How well do first-principles methods describe Rb4PbO3 (Pbca)?

Volume
- calculated, r²SCAN: 25.02 Å³/atom
- calculated, r2SCAN+rVV10: 24.19 Å³/atom
- measured: 24.84 Å³/atom (diffraction)